DFT results

[PBEsol] Cs2TaF2Br4 (space group C2/m), neutral native tantalum interstitial, 36-atom cell: density of states within about 0.4 eV of the Fermi energy = 0.305 states/eV per atom
[PBEsol+DMFT] Zn2Cr3AlSe8 (space group R-3m), neutral native chromium interstitial, 28-atom cell: largest screened d-shell local moment in the paramagnetic phase = 4.502 Bohr magnetons, largest instantaneous d-shell moment m_inst = 4.561 Bohr magnetons
[r2SCAN+SOC] Pt2Sn5 (space group R-3m), (10-11) surface, 11.7 Å film: density of states within about 0.2 eV of the Fermi energy = 0.416 states/eV per atom
[HSE06] hexagonal La2O3 (space group P-3m1): calculated bandgap = 5.28 eV [measured: band gap 5.5 eV (optical edge)]